DFT results

We ran PBE on hexagonal NbTa2N3 (P-62m, no. 189) (biaxially strained by -1.5% in the (0001) plane, cell otherwise fixed) and found that its DOS within ~0.4 eV of E_F is 0.072 states/eV per atom, its strain energy is 13.65 meV/atom and its direction-averaged in-plane stress σ_ip (positive for tension) is -13.17 GPa.
When monoclinic Ge7Si5 (C2, no. 5) is calculated with optB88-vdW, the atomic volume is 22.8 A^3/atom.
We ran PET-OMAD-S (machine-learned potential) on trigonal ordered Ta0.5Nb0.5C (P-3m1, no. 164) and found that its lowest optical-branch frequency at the BZ center (negative for an imaginary mode) is 130.1 1/cm.
When kalsilite (KAlSiO4) (P63) (-3% biaxial strain in the (11-20) plane, other dimensions held) is calculated with PBEsol+D3(BJ), the calculated E_g is 4.64 eV.
As measured, Co2Lu (Fd-3m) has a band gap of 0 eV (a metal, no gap). When C15 Co2Lu is calculated with PBE, the calculated E_g is 0.00 eV.
We ran PBEsol on MnP-type platinum monogermanide (Pnma, no. 62) (biaxially strained by +1% in the (001) plane, cell otherwise fixed) and found that its DOS within ~0.2 eV of E_F is 0.257 states/eV per atom, its strain energy is 3.486 meV/atom and its direction-averaged in-plane stress σ_ip (positive for tension) is 3.563 GPa.
When hexagonal VTa4N5 (P-6m2, no. 187) is calculated with PBEsol, the DOS within ~0.2 eV of E_F is 0.069 states/eV per atom.
When rhombohedral InTlP2 (R3m, no. 160) (biaxially strained by -1% in the (11-20) plane) is calculated with PBE, the lowest optical-branch frequency at the BZ center (negative for an imaginary mode) is 41.85 1/cm.
When rhombohedral ordered In0.6Al0.4As0.4Sb0.6 (R3m, no. 160) is calculated with PBE, the atomic volume is 31.1 A^3/atom.
When orthorhombic ordered W0.6Mo0.4 (Fmmm, no. 69) is calculated with AM05 (remark: doubtful: it includes the strain energy of another functional's geometry), the heat of formation is 0.00 eV/atom.
We ran PBEsol on hexagonal lanthanum(III) bromide (biaxially strained by +2.4% in the (0001) plane) and found that its static dielectric constant κ is 9.7.
When a nanosheet of VHf2Se6 (in-plane ε_xx = ε_yy = +1.2%) is calculated with WC, the total magnetic moment per atom is 0.13 Bohr magnetons per atom.
When rhombohedral sodium hexafluorophosphate (NaPF6) (R-3, no. 148) is calculated with SevenNet-0 (machine-learned potential), the bulk modulus B_0 is 16 GPa.
We ran r2SCAN on tetragonal SrBaSbCl (P4/mmm, no. 123) and found that its heat of formation is -1.86 eV/atom.
We ran PBE on LuAl3O6 (R3) (+1.6% uniaxial strain along [1-100]) and found that its atomic volume is 9.9 A^3/atom.
Experiment gives SiC (24-layer polytype, R3m) a volume of 10.37 Å³/atom (diffraction). We ran PET-OMAD-S (machine-learned potential) on orthorhombic silicon carbide (SiC) (Iba2, no. 45) and found that its atomic volume is 9.9 A^3/atom.